LaFeBi in Pnma by DFT-PBE → volume 25 Å³/atom
CdZn3O4 in P3m1, +1.5% biaxial strain in (0001), no Poisson relaxation by LAK → calculated band gap 0.8 eV [expt.: CdZn3O4 (alloy, P63mc): band gap = 2.46 eV (film, near-band-edge luminescence)]
Cr4N3 in I4/mmm by PET-OMat-S (machine-learned potential) → bulk modulus 158 GPa
GeSi3O8 in P2/m by DFT-PBEsol → calculated band gap 3.8 eV
hcp Tl, +0.5% biaxial strain parallel to (0001) by PET-OMAD-S (machine-learned potential) → lowest optical phonon at the zone centre (negative if imaginary) 26.64 cm⁻¹
Ti9Nb in P-6m2, +3% uniaxial strain along [0001], other dimensions held by DFT-r2SCAN → density of states within about 0.2 eV of the Fermi level 1.107 states/eV per atom, energy relative to the unstrained cell 7.991 meV/atom, uniaxial stress, positive in tension 5.626 GPa
TaTiGe2 in Immm by MACE-MPA-0 (machine-learned potential) → shear modulus (Hill average) 62.74 GPa, Young's modulus (Hill average) 168.0 GPa, highest zone-centre vibration of the computed cell 256.9 cm⁻¹, Poisson's ratio (Hill average) 0.339, longitudinal speed of sound in a polycrystal 5.232 km/s, transverse speed of sound in a polycrystal 2.583 km/s
trigonal Se in P3221, +0.5% biaxial strain in the (0001) plane by PBE+D3(BJ) (remark: doubtful) → mean electronic relative permittivity 21.35, long-wavelength refractive index (mean over directions) 4.621 [expt.: unstrained Se (gray (trigonal), P3121): electronic permittivity = 7 (in the basal plane, high frequency); unstrained Se (trigonal, P3121): refractive index = 3 (middle principal value)]
WMoGe2Si2 in P4mm, [110] axis strained uniaxially by +1% by PET-OMat-S (machine-learned potential) → energy relative to the unstrained cell 1.630 meV/atom, uniaxial stress, positive in tension 3.586 GPa
brannerite-type CdV2O6 by DFT-PBE → calculated smallest direct gap 2.217 eV
WReS2Se2, 2D sheet by rSCAN (remark: doubtful: it includes the strain energy of another functional's geometry) → formation energy -0.5 eV/atom
Zr2TiSiO8 in Cmm2 by DFT-r2SCAN (remark: doubtful: it includes the strain energy of another functional's geometry) → formation energy -3.3 eV/atom
BAs in P63/mmc by rev-vdW-DF2 (remark: doubtful) → elastic constant C44 7.72 GPa, Poisson's ratio (Hill average) 0.224 [expt.: BAs (cubic, F-43m): Poisson's ratio = 0.22]
LaYAl2O6 in Imm2 by MACE-MPA-0+D3(BJ) (machine-learned potential) → formation energy -3.6 eV/atom
cubic SrVO3, FM state by DFT-r2SCAN → density of states within about 0.4 eV of the Fermi level 0.306 states/eV per atom, spin polarisation near the Fermi level 88.82 %
HgZn3S4 in P3m1 by PET-OMAD-S (machine-learned potential) → volume 21 Å³/atom